Calculated properties

Task: estimate the r²SCAN result for ordered Ba₀.₂₅Sr₀.₅Ca₀.₂₅Se (Cmmm) (-0.75% (010) biaxial strain).
Answer: volume 31 Å³ per atom

Q: What does OFR2 give for TiNb₅N₆ (R32)?
A: The volume is 11 Å³ per atom.

Task: estimate the PBEsol result for PbFCl-type gadolinium oxychloride.
Answer: volume 17 Å³ per atom

Q: What does vdW-DF3-opt1 give for Ba2SrPbTe4 (P2/m)?
A: The volume is 39 Å³ per atom.

Q: What does r²SCAN give for Tl₂MnSnSe₄ (I-42m)?
A: The volume is 28 Å³ per atom.

Q: What does HISS give for TiZn (P4/nmm)?
A: The volume is 16 Å³ per atom.

Task: estimate the rVV10 result for ZrVBr6 (P-31m) (at 3 GPa).
Answer: volume 26 Å³ per atom

Task: estimate the HSE06 result for MgGa₂GeN₄ (I-42m) (-0.5% strain applied along the [001] axis).
Answer: volume 11 Å³ per atom

Q: What does LDA give for tantalum pentoxide (Cmmm) (-1% (001) biaxial strain)?
A: The volume is 13 Å³ per atom.
When unstrained Ta2O5 (Pmmm) is measured, the volume is 12.73 Å³/atom (diffraction).

Q: What does HSE06 give for Hf₂Pd₃Pt₃ (Fmmm)?
A: The volume is 16 Å³ per atom.

Task: estimate the vdW-DF-cx result for IrAl₃ (Cmcm).
Answer: volume 15 Å³ per atom

Q: What does PBEsol give for LuIr₄Au (F-43m)?
A: The volume is 17 Å³ per atom.

Q: What does PET-OMat-S+D3(BJ) (machine-learned potential) give for KRb₂P (Fm-3m)?
A: The volume is 34 Å³ per atom.

Q: What does rVV10 give for PtZr₂S₃Se₃ (P3m1)?
A: The volume is 23 Å³ per atom.

Task: estimate the SevenNet-0 (machine-learned potential) result for RbNaZn2P2 (P-3m1).
Answer: volume 24 Å³ per atom

Q: What does HISS give for TaRu₃ (P6₃/mmc)?
A: The volume is 14 Å³ per atom.

Task: estimate the HISS result for ReNi₂ (Cmcm).
Answer: volume 11 Å³ per atom

Q: What does HSE06 give for Y₂NO (R-3m)?
A: The volume is 14 Å³ per atom.

Q: What does mBEEF give for Ba2ScRuO6 (Fm-3m) (remark: not the ground state)?
A: The volume is 14 Å³ per atom.

Q: What does r²SCAN give for Li₄AgI₅ (R3m)?
A: The volume is 34 Å³ per atom.

Q: What does r2SCAN+rVV10 give for Sr₂CuO₄ (I4/mmm)?
A: The volume is 13 Å³ per atom.

Task: estimate the HSE06 result for CrHfAs₂ (P-3m1) (+1% (0001) biaxial strain).
Answer: volume 19 Å³ per atom

Task: estimate the r²SCAN result for VPd₂Zn (P4/mmm).
Answer: volume 14 Å³ per atom

Task: estimate the AM05 result for Sr₂CuInO₃S (P4/nmm) (+1.6% (001) biaxial strain).
Answer: volume 16 Å³ per atom